[PET-OMAD-S+D3(BJ) (machine-learned potential)] MgZnSe2 (P3m1, No. 156): VRH shear modulus G = 16.43 GPa, VRH-averaged elastic modulus E = 44.90 GPa, elastic constant C11 = 80.23 GPa, elastic constant C12 = 46.72 GPa, elastic constant C13 = 38.54 GPa, elastic constant C33 = 97.13 GPa
[PET-OMat-S (machine-learned potential)] ZrTi3Si3Ge (Pm): VRH shear modulus G = 82.82 GPa, VRH-averaged elastic modulus E = 207.0 GPa
[Stillinger-Weber (force field)] HgZnSe2 (P3m1): VRH shear modulus G = 22.49 GPa, VRH-averaged elastic modulus E = 59.86 GPa, elastic constant C11 = 100.4 GPa, elastic constant C12 = 47.18 GPa, elastic constant C13 = 38.56 GPa, elastic constant C33 = 84.43 GPa
[PET-OMat-S (machine-learned potential)] Ta5VC6 (C2/m): VRH shear modulus G = 169.9 GPa, VRH-averaged elastic modulus E = 430.5 GPa, Voigt-Reuss-Hill Poisson ratio ν_VRH = 0.267, polycrystalline longitudinal sound velocity = 6.410 km/s, polycrystalline transverse sound velocity = 3.616 km/s, Debye temperature from elastic constants = 539.4 K
[PET-OMat-S (machine-learned potential)] ZrGeSi4N8 (I-4, No. 82): VRH shear modulus G = 78.04 GPa, VRH-averaged elastic modulus E = 207.8 GPa, elastic constant C11 = 274.7 GPa, elastic constant C12 = 215.9 GPa, elastic constant C13 = 164.6 GPa, elastic constant C33 = 234.0 GPa
[SevenNet-l3i5 (machine-learned potential)] Y2GaN3 (P3m1, No. 156): VRH shear modulus G = 19.05 GPa, VRH-averaged elastic modulus E = 54.11 GPa, elastic constant C11 = 158.6 GPa, elastic constant C12 = 86.52 GPa, elastic constant C13 = 113.6 GPa, elastic constant C33 = 110.6 GPa
[MACE-MPA-0 (machine-learned potential)] Lu2PN (P4/mmm, No. 123): VRH shear modulus G = 89.79 GPa, VRH-averaged elastic modulus E = 220.6 GPa, elastic constant C11 = 243.3 GPa, elastic constant C12 = 110.4 GPa, elastic constant C13 = 58.09 GPa, elastic constant C33 = 279.0 GPa
[PET-MAD-S 1.6 (machine-learned potential)] WMoO6 (P4/nmm): VRH shear modulus G = 77.00 GPa, VRH-averaged elastic modulus E = 189.2 GPa, elastic constant C11 = 290.9 GPa, elastic constant C12 = 146.8 GPa, elastic constant C13 = 60.16 GPa, elastic constant C33 = 106.7 GPa
[PET-OMat-S (machine-learned potential)] FeCo8Ni (P3m1): VRH shear modulus G = 86.90 GPa, VRH-averaged elastic modulus E = 215.1 GPa, elastic constant C11 = 276.2 GPa, elastic constant C12 = 104.0 GPa, elastic constant C13 = 49.96 GPa, elastic constant C33 = 272.4 GPa
[PET-OMat-S (machine-learned potential)] Ag2CuSn (P3m1, No. 156): VRH shear modulus G = 9.60 GPa, VRH-averaged elastic modulus E = 27.64 GPa, elastic constant C11 = 84.19 GPa, elastic constant C12 = 74.33 GPa, elastic constant C13 = 61.08 GPa, elastic constant C33 = 122.5 GPa
[PBE] spinel ZnGa2O4 (Fd-3m): VRH shear modulus G = 77.11 GPa, VRH-averaged elastic modulus E = 200.7 GPa, elastic constant C11 = 232.5 GPa, elastic constant C12 = 136.0 GPa, elastic constant C44 = 105.5 GPa; vs experiment: Young's modulus = 227 GPa (polycrystal)
[MACE-MPA-0 (machine-learned potential)] Li2MgPb (P6_3/mmc, No. 194): VRH shear modulus G = 18.29 GPa, VRH-averaged elastic modulus E = 45.28 GPa, elastic constant C11 = 64.79 GPa, elastic constant C12 = 26.74 GPa, elastic constant C13 = 5.16 GPa, elastic constant C33 = 59.46 GPa
[r2SCAN+SOC] cubic PbTiO3 (Pm-3m, No. 221): VRH shear modulus G = 105.8 GPa, VRH-averaged elastic modulus E = 269.2 GPa, elastic constant C11 = 333.1 GPa, elastic constant C12 = 129.3 GPa, elastic constant C44 = 108.4 GPa; vs experiment: C11 = 234 GPa (cubic paraelectric, 783 K), C44 = 62 GPa (cubic paraelectric, 783 K); PbTiO3 (P4mm): Young's modulus = 81 GPa (298 K)
[MACE-MPA-0 (machine-learned potential)] Sc2Al2As3N (I4/mmm): VRH shear modulus G = 49.43 GPa, VRH-averaged elastic modulus E = 125.2 GPa, elastic constant C11 = 183.6 GPa, elastic constant C12 = 64.07 GPa, elastic constant C13 = 44.62 GPa, elastic constant C33 = 140.8 GPa
[GFN1-xTB (tight binding)] InGaN2 (P3m1, No. 156): VRH shear modulus G = 37.67 GPa, VRH-averaged elastic modulus E = 98.62 GPa, elastic constant C11 = 137.0 GPa, elastic constant C12 = 59.60 GPa, elastic constant C13 = 54.58 GPa, elastic constant C33 = 165.4 GPa
[PET-OMat-S (machine-learned potential)] cubic CsMnF3, fixed CsCdF3 cell: VRH shear modulus G = 20.34 GPa, VRH-averaged elastic modulus E = 50.67 GPa, elastic constant C11 = 51.01 GPa, elastic constant C12 = 24.31 GPa, elastic constant C44 = 26.97 GPa, Voigt-Reuss-Hill Poisson ratio ν_VRH = 0.246
[EAM (force field)] TiTaAl6 (Cmmm, No. 65): VRH shear modulus G = 21.10 GPa, VRH-averaged elastic modulus E = 58.97 GPa, Voigt-Reuss-Hill Poisson ratio ν_VRH = 0.397, polycrystalline longitudinal sound velocity = 5.062 km/s, polycrystalline transverse sound velocity = 2.089 km/s, Debye temperature from elastic constants = 275.0 K
[PET-OMat-S (machine-learned potential)] AlMoCo6 (P4/mmm, No. 123): VRH shear modulus G = 96.77 GPa, VRH-averaged elastic modulus E = 247.5 GPa, elastic constant C11 = 257.1 GPa, elastic constant C12 = 149.8 GPa, elastic constant C13 = 153.4 GPa, elastic constant C33 = 250.0 GPa
[PET-OMat-S (machine-learned potential)] CsCd4P3 (R-3m, No. 166): VRH shear modulus G = 20.63 GPa, VRH-averaged elastic modulus E = 51.97 GPa, elastic constant C11 = 76.85 GPa, elastic constant C12 = 28.33 GPa, elastic constant C13 = 18.77 GPa, elastic constant C33 = 49.23 GPa
[PET-OMat-S (machine-learned potential)] Zn6SeS2Te3 (P31m, No. 157): VRH shear modulus G = 22.51 GPa, VRH-averaged elastic modulus E = 58.93 GPa, elastic constant C11 = 83.58 GPa, elastic constant C12 = 40.08 GPa, elastic constant C13 = 28.38 GPa, elastic constant C33 = 102.7 GPa
[EAM (force field)] AgNiCu2 (R-3m): VRH shear modulus G = 29.36 GPa, VRH-averaged elastic modulus E = 81.16 GPa, elastic constant C11 = 158.1 GPa, elastic constant C12 = 90.08 GPa, elastic constant C13 = 83.81 GPa, elastic constant C33 = 207.4 GPa
[Stillinger-Weber (force field)] Cd2ZnSeTe2 (Imm2, No. 44): VRH shear modulus G = 23.45 GPa, VRH-averaged elastic modulus E = 60.93 GPa, Voigt-Reuss-Hill Poisson ratio ν_VRH = 0.299, polycrystalline longitudinal sound velocity = 3.765 km/s, polycrystalline transverse sound velocity = 2.015 km/s, Debye temperature from elastic constants = 215.8 K
[SevenNet-0 (machine-learned potential)] Ge3As4 (Fd-3m, No. 227): VRH shear modulus G = 3.79 GPa, VRH-averaged elastic modulus E = 11.16 GPa, elastic constant C11 = 66.13 GPa, elastic constant C12 = 65.70 GPa, elastic constant C44 = 11.63 GPa
[GFN1-xTB (tight binding)] InP (P6_3/mmc, No. 194): VRH shear modulus G = 41.13 GPa, VRH-averaged elastic modulus E = 107.3 GPa, energy difference ΔE with respect to the wurtzite phase = 98.09 meV/atom, Voigt-Reuss-Hill Poisson ratio ν_VRH = 0.304, polycrystalline longitudinal sound velocity = 4.988 km/s, polycrystalline transverse sound velocity = 2.645 km/s; vs experiment: InP (F-43m): shear modulus = 33 GPa, Young's modulus = 95 GPa (polycrystal); InP (zincblende, F-43m): Poisson's ratio = 0.369 (single crystal, 300 K, stress and transverse strain within {111} plane, from measured elastic constants, ultrasonic wave velocities), longitudinal speed of sound = 5.13 km/s (300 K), transverse speed of sound = 3.103 km/s (300 K, one of two shear modes)